Simulation summary

According to DFT-PBEsol, Co substituting for Cr in FeCr2S4 [I41/amd] (1 in 8) has a substitution energy E_sub of 0.69 eV.
According to DFT-PBE, a (1 0 0)-oriented surface of tetragonal In2AlAs3 [I-4m2] (6.4 Å film) has a specific surface energy of 0.56 J m⁻².
According to DFT-PBEsol, the (010) surface of Fe3NiSi2 [Amm2] (5.8 Å film) has a magnetization M of 1.00 μ_B/atom.
At the DFT-PBE level, Cu substituting for Au in Nb3Au [Pm-3n] (1 in 8) shows a substitution energy E_sub of 0.62 eV.
At the DFT-PBEsol level, the (10-11) surface of RhPd [R-3m] (9.3 Å film) shows an electronic DOS in a window of about ±0.2 eV centered on the Fermi energy of 1.768 states/eV per atom.
As measured, MgZn3O4 (alloy, P63mc) has a band gap of 3.83 eV (film, optical absorption). According to AM05, the Mn_Zn defect (site 1 of 2) in orthorhombic MgZn3O4 [Amm2] (1 in 12) has a theoretical max. energy gap near E_F of 0.587 eV and a theoretical occupied-unoccupied gap of 0.062 eV.
According to DFT-PBEsol, a (1 0 0)-oriented surface of monoclinic CuInF4 [C2/m] (3.4 Å film) has a theoretical band gap of 0.00 eV.
At the DFT-PBEsol level, the In_Ga^{×} defect in trigonal InGaN2 [P3m1] (36-atom cell, from the pure elements) shows a formation energy of 0.93 eV.
When bulk Ga0.25Al0.75As (alloy, F-43m) is measured, the band gap is 2.0 eV (300 K, indirect, Schottky barrier photoresponse). At the PBE+D3 level, a (11-20)-oriented surface of rhombohedral GaAl3As4 [R3m] (6.0 Å film) shows a theoretical band gap of 0.24 eV.
At the DFT-PBEsol level, a (1 1 0)-oriented surface of orthorhombic CoCu3 [Pmmm] (4.1 Å film) shows a mean nearest-neighbour distance of 2.411 Å, a film thickness (nucleus to nucleus) of 2.121 Å and a shortest interatomic contact of 2.211 Å.
When the (110) surface of ZnS (F-43m) is measured, the electron affinity is 3.8 eV ((110) face, photoemission ionisation energy minus band gap). According to DFT-PBEsol, the (110) surface of zinc-blende ZnS [F-43m] (11.4 Å film) has an EA of 3.68 eV.
According to DFT-PBEsol, the Va_Y^{×} defect in cubic YRh3C [Pm-3m] (40-atom cell) has a mean radial displacement of the defect's first coordination shell (positive outward) of -0.013 Å and a largest displacement of a host atom of 0.033 Å.
At the DFT-PBE level, the Zn_Al defect in rhombohedral In2GaAlO6 [R3] (1 in 4) (remark: doubtful) shows a total magnetic moment per cell of 1 μ_B.
Measurements on Ga2O3 (C2/m) find a band gap of 4.9 eV (monoclinic). At the DFT-HSE06 level, β-Ga2O3 [C2/m] shows a theoretical max. energy gap near E_F of 4.106 eV and a theoretical occupied-unoccupied gap of 4.106 eV.
According to DFT-PBEsol, the Va_Os^{×} defect in trigonal TiOsP [P31m] (27-atom cell, from the pure elements) has a formation energy of 0.80 eV.
When SnS2 (P-3m1) is measured, the ionisation energy is 6.54 eV. At the HSE06@PBE level, a (1 1 0)-oriented surface of tetragonal SnS2 [I-42d] (9.7 Å film) shows an ionisation energy of 7.27 eV.